Simulation summary

[revTPSS] Fe2CoPd (P4/mmm), on the lattice of Fe2CoNi: density of states within about 0.2 eV of the Fermi energy = 0.955 states/eV per atom, average Fermi velocity = 2.921 10⁵ m/s, spin polarization near EF = -75.57 %, largest atomic spin magnetic moment = 2.707 μB
[AM05] Sc (Fm-3m): density of states within about 0.2 eV of the Fermi energy = 1.861 states/eV per atom, Voigt–Reuss–Hill shear modulus = 24.47 GPa, Young's modulus (Voigt–Reuss–Hill average) = 63.99 GPa, c11 = 72.72 GPa, c12 = 46.69 GPa, c44 = 37.30 GPa; vs expt.: Sc (P63/mmc): shear modulus 29.1 GPa (CRC handbook value); Sc (hexagonal, P63/mmc): Young's modulus 74.4 GPa
[PBEsol] HfTiCo3GeSi3 (Pm), +6.75% [010]/[001] shear strain: density of states within about 0.2 eV of the Fermi energy = 0.609 states/eV per atom, strain energy = 13.67 meV per atom, σ_shear = 4.920 GPa
[rev-vdW-DF2] PbZnSSe (P-6m2) (remark: doubtful): density of states within about 0.2 eV of the Fermi energy = 0.295 states/eV per atom
[r2SCAN] TiCrC2 (R-3m): density of states within about 0.2 eV of the Fermi energy = 0.438 states/eV per atom, average Fermi velocity = 3.133 10⁵ m/s
[r2SCAN+D4] Ca3Ga (Fm-3m), external pressure of 6 GPa: density of states within about 0.2 eV of the Fermi energy = 0.718 states/eV per atom, average Fermi velocity = 3.481 10⁵ m/s
[PBEsol] CSi3 (P3m1): density of states within about 0.2 eV of the Fermi energy = 0.192 states/eV per atom
[PBE+D3(BJ)] TaPtS4 (P2/m): density of states within about 0.2 eV of the Fermi energy = 0.572 states/eV per atom
[r2SCAN] W3Mo2N5 (Cm): density of states within about 0.2 eV of the Fermi energy = 0.498 states/eV per atom
[PBE+SOC] ZrCuSiAs (P4/nmm): density of states within about 0.2 eV of the Fermi energy = 0.186 states/eV per atom
[LDA] Co6TaGeSi (P-6): density of states within about 0.2 eV of the Fermi energy = 1.199 states/eV per atom, spin polarization near EF = -10.16 %, largest atomic spin magnetic moment = 0.292 μB
[MS2] AgCu5Sn2 (Pm): density of states within about 0.2 eV of the Fermi energy = 0.261 states/eV per atom
[PBEsol] SrBeTiPb2 (P4/nmm), -1.5% isotropic strain within the (001) plane (remark: doubtful): density of states within about 0.2 eV of the Fermi energy = 0.599 states/eV per atom, largest atomic spin magnetic moment = 0.853 μB
[r2SCAN] IrCu2 (I4/mmm): density of states within about 0.2 eV of the Fermi energy = 0.851 states/eV per atom, average Fermi velocity = 3.933 10⁵ m/s
[PBEsol] ZnCNi3 (Pm-3m), on the lattice of MgCNi3: density of states within about 0.2 eV of the Fermi energy = 0.841 states/eV per atom, largest atomic spin magnetic moment = 0.000 μB
[LAK] HfAg (P4/nmm): density of states within about 0.2 eV of the Fermi energy = 0.541 states/eV per atom, average Fermi velocity = 4.400 10⁵ m/s
[r2SCAN] Li3RuC4 (Immm), using the Sc3RuC4 cell parameters: density of states within about 0.2 eV of the Fermi energy = 0.300 states/eV per atom
[LDA] HfCoPtSi2 (Cmme): density of states within about 0.2 eV of the Fermi energy = 0.609 states/eV per atom, spin polarization near EF = 9.41 %, largest atomic spin magnetic moment = 0.300 μB
[PBEsol] Ta2AsP (Imm2), +1.5% strain applied along the [100] axis (remark: doubtful): density of states within about 0.2 eV of the Fermi energy = 0.141 states/eV per atom
[LDA] Pd2CoNiGe2 (P-6m2): density of states within about 0.2 eV of the Fermi energy = 0.592 states/eV per atom
[optB88-vdW] SrPbNb2O6 (P4/mmm): density of states within about 0.2 eV of the Fermi energy = 0.323 states/eV per atom
[LDA] TiW3N2 (Imm2): density of states within about 0.2 eV of the Fermi energy = 0.364 states/eV per atom
[SCAN] MnFeNi6 (P4/mmm), +2.4% biaxial strain in the (110) plane: density of states within about 0.2 eV of the Fermi energy = 0.442 states/eV per atom, spin polarization near EF = -32.07 %, largest atomic spin magnetic moment = 3.752 μB
[WC] NbW2Re (P4mm): density of states within about 0.2 eV of the Fermi energy = 0.499 states/eV per atom